{"compound": "trigonal indium scandium aluminum nitride InScAl₂N₄", "space_group": "P3m1", "system": "at p = 3 GPa", "method": "DFT (PBE)", "lattice parameter a [angstrom]": 3.312, "lattice parameter c [angstrom]": 10.68, "mass per unit volume [g cm⁻³]": 4.415, "mean nearest-neighbor separation [angstrom]": 1.962, "shortest In nearest-neighbour distance [angstrom]": 2.090, "maximum first-shell In–neighbour separation r_max [angstrom]": 2.181}
{"compound": "RuCo3Ge2Si2", "space_group": "Cm", "method": "DFT (PBEsol)", "cell volume per atom [Å³/atom]": 13}
{"compound": "orthorhombic tungsten molybdenum sulfide W₃MoS₈", "space_group": "Pmm2", "method": "PBE+D3(BJ)", "calculated bandgap [eV]": 0.8, "measured": "Mo0.25W0.75S2 (alloy, P63/mmc): optical gap = 1.9 eV (1 layer, reflectance contrast at room temperature)"}
{"compound": "In2GaAlO6", "space_group": "Cm", "system": "+0.5% biaxial strain in the (100) plane", "method": "MACE-MPA-0+D3(BJ) (machine-learned potential)", "strain energy [meV per atom]": 0.349, "average of the two in-plane principal stresses (tension taken as positive) [GPa]": 0.936}